When intermetallic NbRh2Al3 in #123 (ε_biax = -2% in the (001) plane) is calculated with DFT-HSE06, the computed electronic band gap is 0.00 eV.
We ran TM on NaLaVO4 (sodium lanthanum vanadium oxide) in #129 (-1.5% strain applied along the [001] axis) (remark: not the ground state; doubtful: the gap is so narrow that the bands may be crossed or inverted) and found that its computed electronic band gap is 0.14 eV.
We ran GW (G0W0 from HSE06) on cubic perovskite LaAlO3 and found that its computed electronic band gap is 5.23 eV. Measurements on LaAlO3 (amorphous) find a band gap of 5.6 eV.
We ran DFT-HSE06 on BeHg2Zn2Se5 in I-4m2 (-2.4% uniaxial strain along [100]) and found that its computed electronic band gap is 1.26 eV.
We ran DFT-HSE06 on Cs2NaAsBr5Cl in #107 and found that its computed electronic band gap is 3.30 eV.
We ran GW (G0W0 from HSE06) on GaAl2As2Bi in #8 (same cell size and shape as GaAl2As2Sb) and found that its computed electronic band gap is 1.39 eV.
When NbZnI4 (niobium zinc iodide) in #12 is calculated with HISS, the computed electronic band gap is 0.00 eV.
We ran DFT-HSE06 on ThSi2-type YSi2 (ε_biax = +1% in the (001) plane) and found that its computed electronic band gap is 0.00 eV. When unstrained YSi2 (phase not stated) is measured, the band gap is 0 eV (metallic, no gap).
We ran mTASK on ScAl3N4 in P3m1 (-1% biaxial strain in the (0001) plane) and found that its computed electronic band gap is 4.24 eV.
We ran rSCAN on GaAl2P2Sb in #119 and found that its computed electronic band gap is 1.27 eV.
When Ga4AsBi3 in #215 is calculated with DFT-r2SCAN, the computed electronic band gap is 0.00 eV.
When chalcopyrite MgSiP2 in I-42d is calculated with TASK, the computed electronic band gap is 2.16 eV. Experimentally, it has a band gap of 2.03 eV (chalcopyrite).
When Ba2BiTaO6 in C2/m is calculated with DD-RSH-CAM, the computed electronic band gap is 4.25 eV. As measured, Ba2BiTaO6 (R-3) has a band gap of 3.2 eV (film, 40 nm, optical absorption).
We ran DFT-HSE06 on MoN2F4 in #2 (+0.8% strain applied along the [100] axis) and found that its computed electronic band gap is 2.18 eV.
When B2 CoHf in #221 (same cell size and shape as CoIn) is calculated with r2SCAN+SOC, the computed electronic band gap is 0.00 eV.
We ran DFT-HSE06 on Ba3SrNb2O9 (barium strontium niobium oxide) in #164 and found that its computed electronic band gap is 4.55 eV.
We ran DFT-HSE06 on SrO2 (strontium oxide) in #63 (+0.75% strain applied along the [001] axis) and found that its computed electronic band gap is 4.41 eV.
When Ta2O5 in Pmmn (on the lattice of V2O5) is calculated with HSE06+D3(BJ), the computed electronic band gap is 4.21 eV. Experiment gives unstrained Ta2O5 (phase not stated) a band gap of 3.9 eV.
We ran HISS on NaAgHgSiTe4 in #82 and found that its computed electronic band gap is 1.88 eV.
When HfZr2S2Se2Te2 in Cm is calculated with rSCAN, the computed electronic band gap is 0.00 eV.
We ran optPBE-vdW on orthorhombic BaTiO3 and found that its computed electronic band gap is 2.24 eV. When BaTiO3 (perovskite) is measured, the band gap is 3.2 eV (approximate, undoped).
We ran rev-vdW-DF2+SOC on L12 Co3Pt and found that its computed electronic band gap is 0.00 eV.
When Ba2SrCu3O6 (barium strontium copper oxide) in #12 is calculated with DFT (LDA), the computed electronic band gap is 0.00 eV.
When SrCaCdI6 (strontium calcium cadmium iodide) in #149 is calculated with PBE0, the computed electronic band gap is 4.24 eV.